crystal & symmetry & case & lab value & functional & remark & result \\
\hline
HgCaAsI & Pmm2 & - & - & GGA-PBE & doubtful: it includes the strain energy of another functional's geometry & formation energy -0.72 eV/atom \\
Mo2O3S3 & C2/m & - & - & LDA & - & density of states within about 0.2 eV of the Fermi level 0.362 states/eV per atom \\
hcp Ag & P6₃/mmc & - & - & LDA & - & density of states within about 0.2 eV of the Fermi level 0.276 states/eV per atom; mean Fermi velocity 13.41 10⁵ m/s; energy relative to the fcc structure 5.12 meV/atom \\
ZnCdSSe & P3m1 & -1.5% biaxial strain in the (11-20) plane & - & LDA & - & hole mass (harmonic mean over directions) 0.292 m_e; energy relative to the unstrained cell 3.595 meV/atom; mean in-plane stress, positive in tension -1.538 GPa \\
Pd4SiGe3 & Pm & at 10 GPa & - & PET-MAD-S 1.6 (machine-learned potential) & - & volume 14.8 Å³/atom \\
CuCd2GaS4 & Cm & - & - & GGA-PBE & - & formation energy -0.57 eV/atom \\
Ta₂O₅ & Pmmn & +0.5% biaxial strain in the (100) plane & - & GGA-PBEsol & - & longest distance from O to its first shell of neighbours 2.205 Å; strain normal to the (100) plane -0.414 % \\
Fe₄GdP₁₂ & Im3̄ & - & a = 7.796 Å (filled skutterudite) & PBE+U & - & lattice constant a 7.793 Å \\
ScTeCl & - & 2D sheet, on the lattice of GaTeCl & - & HSE & - & computed smallest direct gap 2.884 eV \\
K3ErI6 & Fm-3m & - & - & PET-OMat-S (machine-learned potential) & - & volume 51.1 Å³/atom \\
Al₃Ru₂Rh & P3̄m1 & on the lattice of RhNi2Al3 & - & GGA-PBE & - & mean distance to the nearest neighbour 2.540 Å; mean distance from the Ru site to its 8 nearest neighbours 2.544 Å \\
SnCd₂GeO₆ & R3 & at 16 GPa & - & B3LYP & - & computed smallest direct gap 3.392 eV \\
GeSi₅C₅Sn & R3 & - & - & GGA-PBEsol & - & hole mass (harmonic mean over directions) 0.607 m_e \\
RuNiAl2 & Cmmm & +3% uniaxial strain along [100] & - & PET-MAD-S 1.6 (machine-learned potential) & - & volume 12.7 Å³/atom \\
VYS₆ & - & 2D sheet, +1.2% biaxial strain in its plane & - & r²SCAN+rVV10 & doubtful: the average over energy may be far from the value at the Fermi level itself, and can even change the other way & density of states within about 0.2 eV of the Fermi level 0.253 states/eV per atom \\
CuCaO₂ & Cmcm & - & - & LDA & - & density of states within about 0.2 eV of the Fermi level 0.168 states/eV per atom \\
27R-SiC & - & +1% biaxial strain in the (0001) plane & unstrained SiC (phase not stated): hole mass 1 m_e (mean value) & GFN1-xTB (tight binding) & - & hole mass (harmonic mean over directions) 0.886 m_e; energy relative to the unstrained cell 3.408 meV/atom; mean in-plane stress, positive in tension 4.752 GPa \\
NbTiBaNaO₆ & F4̄3m & - & - & HSE & - & computed band gap 3.04 eV \\
GaCaGeH & P3m1 & -1% biaxial strain in the (0001) plane & - & HSE06@PBE & - & computed band gap 1.05 eV \\
InNaB₂C₂ & P3̄m1 & - & - & GGA-PBEsol & - & volume 10.8 Å³/atom \\
RbVF6 & P42/mcm & - & - & r²SCAN & - & net magnetic moment 0.00 μB/atom \\
MnCdTe₂ & Pm & - & MnCdTe2 (alloy, F-43m): band gap 2.2 eV (293 K, optical absorption edge) & PBE+U & - & computed band gap 1.18 eV \\
In₄Te₂SeS & P3m1 & -4.5% biaxial strain in the (0001) plane & - & SevenNet-l3i5+D3(BJ) (machine-learned potential) & - & volume 30.6 Å³/atom \\
Ni₃Co₃In₂C₂ & P4̄m2 & - & - & LDA & - & density of states within about 0.2 eV of the Fermi level 0.788 states/eV per atom; spin polarisation near the Fermi level -2.28 %; largest spin moment on one atom 0.235 μB \\